r2SCAN+U predicts that CuCoIrO$_{6}$ (copper cobalt iridium oxide) in P$\bar{1}$ has an E$_{form}$ of -0.8 eV/atom.
r2SCAN meta-GGA predicts that Na$_{2}$CdTiO$_{4}$ (sodium cadmium titanium oxide) in I$\bar{4}$ has an E$_{form}$ of -2.3 eV/atom.
r2SCAN meta-GGA predicts that intermetallic La$_{8}$IrIn$_{3}$ in P6$_{3}$mc has an E$_{form}$ of -0.6 eV/atom.
In experiments on NiPt (P4/mmm), the formation enthalpy is -19 kJ/mol (298 K, calorimetry). r2SCAN meta-GGA predicts that intermetallic NiPt in Pmc2$_{1}$ has an E$_{form}$ of -0.1 eV/atom.
r2SCAN+U+rVV10 predicts that BiCrBr$_{6}$ (bismuth chromium bromide) in C2 has an E$_{form}$ of -0.9 eV/atom.
r2SCAN meta-GGA gives ordered TlIn$_{0.5}$Al$_{0.5}$F$_{3}$ in R$\bar{3}$ an E$_{form}$ of -2.7 eV/atom.
r2SCAN+rVV10 gives Cs2MgI3Br in Immm an E$_{form}$ of -1.7 eV/atom.
r2SCAN meta-GGA predicts that SrLaZnIn in F-43m has an E$_{form}$ of -0.4 eV/atom.
r2SCAN+rVV10 predicts that CuInZrTe$_{3}$ (copper indium zirconium telluride) in Cmcm has an E$_{form}$ of -0.6 eV/atom.
r2SCAN meta-GGA predicts that Ca$_{2}$RhN$_{2}$ (calcium rhodium nitride) in C2/m has an E$_{form}$ of -0.7 eV/atom.
r2SCAN meta-GGA predicts that Ba$_{4}$InReO$_{8}$ (barium indium rhenium oxide) in Cmmm has an E$_{form}$ of -2.5 eV/atom.
r2SCAN meta-GGA gives intermetallic Ba$_{8}$InAl$_{2}$ in Immm an E$_{form}$ of -0.2 eV/atom.
r2SCAN meta-GGA gives intermetallic IrIn$_{2}$Ga in I4$_{1}$/amd an E$_{form}$ of -0.2 eV/atom.
r2SCAN meta-GGA gives Pd3Bi4 in C2/m an E$_{form}$ of -0.2 eV/atom.
r2SCAN+rVV10 predicts that C$_{18}$H$_{24}$CdN$_{10}$O$_{6}$ in P$\bar{1}$ has an E$_{form}$ of -0.2 eV/atom.
r2SCAN meta-GGA predicts that BaPtPbH$_{2}$ (barium platinum lead hydride) in P6$_{3}$/mmc has an E$_{form}$ of -0.6 eV/atom.
r2SCAN meta-GGA predicts that CaPtZn2Si in Imm2 has an E$_{form}$ of -0.6 eV/atom.
r2SCAN meta-GGA gives intermetallic Sc$_{2}$Mg$_{2}$Ti in I4/mmm an E$_{form}$ of 0.0 eV/atom.
r2SCAN meta-GGA gives WRh3 in Pmmn an E$_{form}$ of -0.3 eV/atom.
r2SCAN+rVV10 predicts that ZnNiTe (zinc nickel telluride) in R3m has an E$_{form}$ of -0.3 eV/atom.
r2SCAN meta-GGA predicts that Na$_{2}$AlF$_{6}$ (sodium aluminum fluoride) in P2$_{1}$/c has an E$_{form}$ of -3.0 eV/atom.
r2SCAN meta-GGA predicts that Pd3PtAu6 in P21/m has an E$_{form}$ of -0.1 eV/atom.
r2SCAN meta-GGA predicts that KPaV2O8 in P-3m1 has an E$_{form}$ of -2.9 eV/atom.
r2SCAN meta-GGA gives Ti$_{3}$IrS$_{6}$ (titanium iridium sulfide) in R$\bar{3}$ an E$_{form}$ of -1.3 eV/atom.
r2SCAN meta-GGA predicts that Ca3Ni2Sn4 in C2/m has an E$_{form}$ of -0.5 eV/atom.
r2SCAN meta-GGA gives Ti$_{3}$Pt$_{4}$Sb$_{4}$ (titanium platinum antimonide) in I$\bar{4}$2m an E$_{form}$ of -0.9 eV/atom.
r2SCAN meta-GGA predicts that Mg$_{2}$Zn$_{2}$As$_{3}$ (magnesium zinc arsenide) in C2/m has an E$_{form}$ of -0.4 eV/atom.
r2SCAN meta-GGA predicts that intermetallic La$_{2}$Ni$_{2}$Zn$_{15}$ in R$\bar{3}$m has an E$_{form}$ of -0.3 eV/atom.
r2SCAN meta-GGA gives intermetallic Y$_{2}$MgIr$_{3}$Ga$_{4}$ in P$\bar{4}$m2 an E$_{form}$ of -0.7 eV/atom.
r2SCAN meta-GGA gives TmCo2Ge2 in I4/mmm an E$_{form}$ of -0.5 eV/atom.
r2SCAN meta-GGA predicts that intermetallic MgRhIn$_{3}$ in Cmcm has an E$_{form}$ of -0.2 eV/atom.
r2SCAN meta-GGA predicts that CaPdIn in P-62m has an E$_{form}$ of -0.7 eV/atom.